When NaZn2AlTe4 (I-42m, tetragonal) is calculated with rev-vdW-DF2, the calculated lowest direct band-gap energy E_dir is 1.060 eV.
We ran r2SCAN+SOC on Cu2GaBSe4 (I-4, tetragonal) and found that its calculated lowest direct band-gap energy E_dir is 1.260 eV.
We ran evGW@r2SCAN on K2RuO2Cl4 (I4/mmm, tetragonal) and found that its calculated lowest direct band-gap energy E_dir is 5.090 eV.
We ran GW (G₀W₀@r2SCAN) on Be2AsN3 (Cmc21) and found that its calculated lowest direct band-gap energy E_dir is 5.876 eV.
We ran r²SCAN on Mg3Zn3SnO8 (C2/m, monoclinic) (using the Mg3Zn3GeO8 cell parameters) and found that its calculated lowest direct band-gap energy E_dir is 2.692 eV.
When ZnSnF6 (R-3, rhombohedral) (ε_biax = -3% in the (0001) plane) is calculated with DD-RSH-CAM, the calculated lowest direct band-gap energy E_dir is 10.70 eV.
We ran r2SCAN0 on MgGa2GeN4 (Pm, monoclinic) and found that its calculated lowest direct band-gap energy E_dir is 3.895 eV.
We ran TASK on ScGaAlN3 (I4mm, tetragonal) and found that its calculated lowest direct band-gap energy E_dir is 1.685 eV.
When Cs3K2AuSb2 (R-3m, rhombohedral) (ε_biax = -1.2% in the (0001) plane) is calculated with HSE06, the calculated lowest direct band-gap energy E_dir is 2.060 eV.
We ran r²SCAN on InAl2P2Sb (Cm) and found that its calculated lowest direct band-gap energy E_dir is 1.390 eV.
When AuInO2 (R-3m, rhombohedral) is calculated with HSE06, the calculated lowest direct band-gap energy E_dir is 2.497 eV, the Hill shear modulus is 40.05 GPa, the E_VRH is 109.7 GPa, the elastic constant C11 is 187.4 GPa, the elastic constant C12 is 80.70 GPa and the elastic constant C13 is 109.5 GPa.
We ran PBEsol on Rb2CuAuC4 (Pmmm) (at 0.5 GPa) and found that its calculated lowest direct band-gap energy E_dir is 1.586 eV.
When HgCdC4N4S4 (I-4) (+3% uniaxial strain along [100]) is calculated with r2SCAN+D4, the calculated lowest direct band-gap energy E_dir is 2.901 eV. Measurements on unstrained HgCdC4N4S4 (I-4) find a band gap of 3.27 eV.
We ran DD-r2SCANH on Cd3HgS4 (R3m, rhombohedral) and found that its calculated lowest direct band-gap energy E_dir is 1.755 eV.
We ran CAM-B3LYP on w-BAs and found that its calculated lowest direct band-gap energy E_dir is 5.971 eV. In the lab, BAs (F-43m) shows a smallest direct gap of 4.12 eV (298 K, ellipsometry).
We ran HSE06+D3(BJ) on TeSe2 (C2, monoclinic) (ε_biax = -1.5% in the (010) plane) and found that its calculated lowest direct band-gap energy E_dir is 1.359 eV.
We ran HSE06 on zinc-blende GaSb (F-43m) (+2.4% biaxial strain in the (111) plane) and found that its calculated lowest direct band-gap energy E_dir is 0.404 eV. Experiment gives unstrained GaSb (zinc blende, F-43m) a band gap of 0.72 eV (300 K, optical absorption).
We ran PBEsol on Al5PAs4 (R3m, rhombohedral) and found that its calculated lowest direct band-gap energy E_dir is 1.994 eV.
We ran HSE06+D3(BJ) on Zr2PtS4Se2 (P3m1, trigonal) and found that its calculated lowest direct band-gap energy E_dir is 1.308 eV, its reciprocal of the direction-averaged inverse hole effective mass is 0.646 mₑ, its Hill shear modulus is 35.85 GPa, its E_VRH is 87.08 GPa, its elastic constant C11 is 162.4 GPa and its elastic constant C12 is 36.72 GPa.
When Cd2Si2P3As (C2, monoclinic) is calculated with evGW0@r2SCAN, the calculated lowest direct band-gap energy E_dir is 1.871 eV.
We ran evGW0@r2SCAN on MgSnF6 (R-3, rhombohedral) and found that its calculated lowest direct band-gap energy E_dir is 10.61 eV.
When HfSnO4 (C2/c, monoclinic) (ε_biax = -0.75% in the (100) plane) is calculated with HSE06, the calculated lowest direct band-gap energy E_dir is 5.158 eV.
We ran PBE0 on ScZn3GaS6 (R3m) and found that its calculated lowest direct band-gap energy E_dir is 1.325 eV.
When GeZr2TiO8 (Cmm2, orthorhombic) (using the HfZr2TiO8 cell parameters) is calculated with GW (G₀W₀@HSE06), the calculated lowest direct band-gap energy E_dir is 4.064 eV.